Calculated properties

At the DFT-HSE06 level, Lu$_{3}$CdN (Pm$\bar{3}$m) shows a computed band gap of 0.00 eV.
According to DFT-PBEsol, NiPtHf$_{2}$Ge$_{2}$ (P$\bar{4}$m2) has a C$_{33}$ of 245.4 GPa, a C$_{44}$ of 87.36 GPa, a Hill-averaged Poisson ratio of 0.296, a longitudinal wave velocity of the polycrystalline aggregate of 4.681 km s⁻¹, a polycrystalline shear wave velocity of 2.522 km s⁻¹ and a Θ$_{D}$ (elastic) of 322.0 K.
According to DFT-HSE06, Ga8P3As4Sb (Pm) has a lattice parameter along the a axis of 6.933 angstrom, a unit cell dimension b of 3.999 angstrom, a c lattice constant of 13.27 angstrom, a ρ of 4.913 g/cm3, an average nearest-neighbor distance of 2.412 angstrom and a cell angle beta (conventional cell) of 100.0 degrees.
At the rVV10 level, Au$_{4}$S$_{4}$IBr$_{3}$ (P1) shows an E$_{f}$ of -0.25 eV per atom.
At the r²SCAN+D3(BJ) level, Au$_{3}$Cu$_{3}$As$_{2}$ (Fmmm) (remark: doubtful) shows a mean clamped-ion dielectric constant of 10.36 and a directionally averaged long-wavelength refractive index of 3.218.
According to r²SCAN+SOC, CoTi$_{2}$ (I4/mcm) has a volume of 14.7 Å³ per atom. In the lab, CoTi2 (Fd-3m) shows a volume of 12.70 Å³/atom (diffraction).
At the HISS level, InAuAg$_{2}$ (P4/mmm) shows an incompressibility of 98 GPa.
According to DFT-PBEsol, Ba4AsBiO (I4mm) has an E$_{f}$ of -1.54 eV per atom.